Calculated properties

BaSbH (P1) by SevenNet-0 (machine-learned potential) -> V/N 29.6 Å³/atom
Ga5NPAs3 (Cm) by PET-OMat-S+D3(BJ) (machine-learned potential) -> Debye temperature derived from elastic moduli 376.5 K
InSe (I4/mmm), +1% biaxial strain in the (001) plane, other dimensions held by PET-OMat-S (machine-learned potential) -> strain energy Es 1.754 meV/atom, average in-plane normal stress (+ tensile, − compressive) 1.060 GPa
C14H12O8S4 (P-1), +1.2% uniaxial strain along [100] by r2SCAN+D3(BJ) (remark: doubtful: the result may have an error that comes from the set-up or the analysis) -> CBM effective mass 3.27 mₑ
Ca3BiO6 (R-3) by r2SCAN meta-GGA -> density 4.763 g/cm3, average nearest-neighbour interatomic distance 2.166 angstrom, unit-cell parameter a 5.907 angstrom, c lattice constant 14.72 angstrom, ⟨d⟩ from the Ca site to its 6 NNs 2.394 angstrom
InGaB2P4 (P1) by DFT (PBEsol) (remark: doubtful: the gap is so narrow that the bands may be crossed or inverted) -> theoretical min. direct gap 0.453 eV
AgCd2InS4 (I-42m) by DFT (PBEsol) -> E_form -0.52 eV atom⁻¹
C24H16S2 (P21/c), at 1 GPa by r2SCAN+D3(BJ) -> CBM effective mass 1.94 mₑ
AuCuZn4 (C2/m) by r2SCAN+SOC -> electronic density of states near the Fermi level (within about 0.2 eV) 0.199 states/eV per atom
C6H12O6Re2S2 (P-1), at 4 GPa by DFT-LDA -> V/N 8.9 Å³/atom; vs experiment: C6H12O6Re2S2 (P-1) at ambient pressure: volume = 11.32 Å³/atom (173 K, diffraction)
HfCrAu6 (P4/mmm) by r2SCAN meta-GGA (remark: not the ground state) -> E_form -0.17 eV atom⁻¹
AgInAl2O4 (P-6m2) by DFT (PBEsol) -> V/N 11.4 Å³/atom